r2SCAN gives B19 MoPt a shear modulus of elasticity of 149 GPa and a tensile modulus of 383 GPa.
r2SCAN+rVV10 gives GeInTe3 (P-31m, No. 162) an atomic volume of 32 Å3/atom.
When GeRh (Pnma) is measured, the formation enthalpy is -110 kJ/mol, or -0.59 eV per atom (by direct synthesis calorimetry). r2SCAN gives B20 GeRh (P2_13, No. 198) a formation energy of -0.5 eV/atom.
DD-r2SCANH with spin-orbit coupling predicts that delafossite CuGaO2 (R-3m, No. 166) has a smallest vertical gap relative to the band gap Eg, both from DD-r2SCANH of 1.30 eV.
r2SCAN gives Cd3SSe2 (Cc, No. 9) (remark: without LO-TO splitting) an ω_max(Γ) of 272 1/cm.
HSE06 predicts that ScP5O14 (Pnma) has a calculated minimum direct energy gap of 6.56 eV.
HSE06 gives AuO6Sc3 (P-1, No. 2) a formation energy of -2.8 eV/atom.
r2SCAN+DMFT at 600 K with no U on the anions predicts that MgN5Ti4 (C2/m, No. 12) (double counting: following, bands: r2scan, kelvin: 600, wavelength: 633) has an Eg from paramagnetic DMFT optics of 0.0 eV, a reflectivity at 633 nm (DMFT) of 43 %, a DMFT absorption coefficient at 633 nm of 31.9 per μm, a ∫σ_DMFT(ω)dω/∫σ_band(ω)dω for ħω below 0.5 eV of 91 %, a solar absorptance αs of the smooth metallic surface (DMFT) of 45 % and a DMFT-calculated visible light transmission (VLT) through a 10 nm layer of 74.2 %.
r2SCAN predicts that ordered MgTe0.5Se0.5 (R3m, No. 160) has a lattice thermal conductivity κa at 300 K from r2SCAN BTE calculations of 14.13 W/(m·K), a b-axis lattice thermal conductivity at 300 K from the Boltzmann transport equation with r2SCAN of 14.13 W/(m·K), a c-axis phonon thermal conductivity κph at T = 300 K (Boltzmann transport equation, r²SCAN meta-GGA) of 11.33 W/(m·K), a phonon MFP at 50% of cumulative κL at 300 K from the Boltzmann transport equation with r2SCAN of 99.3 nm, a mean κ_lat at 300 K with no phonon–isotope scattering (r2SCAN phonon BTE) of 14.01 W/(m·K) and a 4ph scattering rate Γ_4ph normalised by the total rate for heat-carrying modes at 300 K (BTE with r2SCAN force constants) of 14.7 %.
r2SCAN gives HfTa3C4 (Pm-3m) a density ρ of 14.01 g/cm^3, an energy relative to the most stable decomposition products of 12 meV per atom, a cohesive energy of 8.37 eV/atom and a D(EF) of 0.27 per eV per atom.
r2SCAN predicts that HfO3Zn (R3c, No. 161) has a shear modulus of elasticity of 83 GPa and a tensile modulus of 217 GPa.
Meep, on r2SCAN predicts that CsCl-type MgSc has a polarization extinction ratio (PER) of the wire grid at 248 nm of 31.2 dB and a 248 nm transmittance as a wire-grid polarizer of 44 %.
r2SCAN predicts that Al4As4CdS (P1, No. 1) has a density ρ of 3.97 g/cm^3, an energy relative to the most stable decomposition products of 24 meV per atom and a cohesive energy of 3.64 eV/atom.
r2SCAN gives LuP3Zn3 (P6_3/mmc, No. 194) an atomic volume of 19 Å3/atom.
r2SCAN predicts that N3ScY2 (P-3m1, No. 164) has a density ρ of 5.41 g/cm^3, an energy relative to the most stable decomposition products of 51 meV per atom and a cohesive energy of 6.42 eV/atom.
r2SCAN+D4 predicts that Ag7Pt5 (P-3m1, No. 164) has an atomic volume of 16 Å3/atom.
r2SCAN gives C2ReY2 (Pnma, No. 62) a vF (rms) of 3.23 10⁵ m/s.
r2SCAN gives CsCl-type CdDy (remark: 4f moments left out) a net magnetization of 0.0 μB per atom.
HSE06 predicts that InO3Sc (R-3, No. 148) has a calculated band gap Eg of 4.9 eV.
phonons alone in PBEsol, at 300 K gives rock-salt NZr (Fm-3m, No. 225) an electron λ_mfp(300 K) of 6.2 nm.
r2SCAN+rVV10 gives CaSc2Te4 (P2/m, No. 10) a formation energy of -1.6 eV/atom.
r2SCAN gives Fe3Pd4 (I4/mmm, No. 139) a formation energy of -0.1 eV/atom.
Boltzmann equation in r2SCAN predicts that RuSi2 (Cmce, No. 64) has an off-diagonal share of the lattice thermal conductivity at 300 K from r2SCAN Boltzmann transport of 2.00 %, an anisotropy factor κ_lat(max)/κ_lat(min) at T = 300 K from the BTE with the r2SCAN meta-GGA of 1.14, a minimum principal component of κph(300 K) from the BTE at the r²SCAN level of 18.77 W/(m·K), a mean phonon Γ/ω at 300 K (r2SCAN BTE) of 0.40 % and a directionally averaged lattice contribution to the thermal conductivity at 300 K (DFT, r2SCAN) of 19.9 W/(m·K).
HSE06 predicts that Ag4GeTe4 (P2_1/c, No. 14) has a calculated band gap Eg of 0.8 eV.
HSE06+D3 predicts that HfSe3 (P2_1/m, No. 11) has a net magnetization of 0.0 μB per atom.
Measurements on BeTe (F-43m) find a smallest direct gap of 4.2 eV. evGW0 from r2SCAN predicts that B3 BeTe has a minimum direct band gap (evGW0) of 5.16 eV.
r2SCAN gives the (001) As2CsFe2 surface (I4/mmm, No. 139) (remark: may be polar) a surface energy σ of 0.7 J m-2.
r2SCAN with independent particles and HSE06's gap, at long wavelengths predicts that ordered Hf0.875Zr0.125O2 (P1, No. 1) (gap: HSE06, wavelength: 532, thickness: 500) has an index of refraction n(λ → ∞) at the independent-particle level of 2.10 and an IPA birefringence Δn(0) in the static limit of 0.050.
r2SCAN predicts that the (132) Bi5HgNa6 surface (Cmmm, No. 65) has a surface energy σ of 0.3 J m-2.
r2SCAN predicts that the (1-11) Bi14MoO24 surface (P1, No. 1) has a surface energy σ of 0.2 J m-2.
PBEsol gives PSc4Se3 (Cmmm, No. 65) (wavelength: 633, thickness: 10) a lowest plasma energy ħω_p over all polarisations of 3.50 eV, an ωp,mid/ωp,max (principal values) of 0.94, a 633 nm reflectivity of 25 %, a LSPR quality factor −ε′/ε″ (λ = 633 nm) of 0.00, a color coordinate L* of 57 and an a* (+ red, − green) of 0.00.
r2SCAN predicts that As2CSc6 (P2_1/c, No. 14) has a calculated band gap Eg of 0.0 eV.